Simulation summary

When ZnMg3O4 (P4/nmm) is calculated with PBEsol+D3(BJ), the theoretical band gap is 2.6 eV.
We ran r2SCAN on a (001) slab of Ni5Pd2Pt2 (C2/m) (film 11.0 angstroms in thickness) and found that its theoretical band gap is 0.0 eV.
When Mn2SbVO6 (P2_1/c) is calculated with PBEsol (remark: not the ground state), the theoretical band gap is 0.0 eV.
When In3AlO6 (Cm) is calculated with PBE0@PBE, the theoretical band gap is 3.3 eV.
When a (11-20) slab of Be2MgP2 (P-3m1) (film 12.7 angstroms in thickness) is calculated with SCAN, the theoretical band gap is 1.1 eV.
We ran HSE06 on the (11-20) surface of LiO (P-6m2) (9.3 Å film) and found that its theoretical band gap is 3.8 eV. Experiment gives bulk LiO (P63/mmc) an optical gap of 3.0 eV (powder, 295 K, UV/Vis diffuse reflectance).
We ran LDA on SnAuPd (I4mm) and found that its theoretical band gap is 0.0 eV.
We ran PBEsol on a (0001) slab of D024 Pd3Zr (film 6.9 angstroms in thickness) and found that its theoretical band gap is 0.0 eV.
We ran r²SCAN+SOC on the (10-10) surface of PdAuIn2 (P-3m1) (3.6 Å film) and found that its theoretical band gap is 0.0 eV.
We ran HSE06 on a (11-20) slab of La2SbSe (R-3m) (film 11.1 angstroms in thickness) and found that its theoretical band gap is 0.0 eV.
We ran HISS+SOC on a (100) slab of Al2BAs3 (Imm2) (film 11.2 angstroms in thickness) and found that its theoretical band gap is 1.8 eV.
We ran HISS on a (010) slab of TaGaO4 (Pnc2) (film 11.6 angstroms in thickness) and found that its theoretical band gap is 5.7 eV. As measured, bulk TaGaO4 (P2/c) has a band gap of 4.61 eV (powder, diffuse reflectance).